When CuPtW in P4/nmm (+2% biaxial strain parallel to (110)) is calculated with DFT (r2SCAN), the volume is 14.4 Å^3/atom.
We ran PET-OMat-S (machine-learned potential) on SnSi2Ge3 in I-4m2 (under uniaxial strain of -1% in the [001] direction) and found that its volume is 24.3 Å^3/atom.
When Sn2BaS3 in P-3m1 is calculated with DFT-PBEsol, the volume is 26.5 Å^3/atom. As measured, Sn2BaS3 (P21/m) has a volume of 26.70 Å³/atom (diffraction).
When AgPdMg2 in P4/mmm is calculated with MACE-MPA-0 (machine-learned potential), the volume is 17.4 Å^3/atom.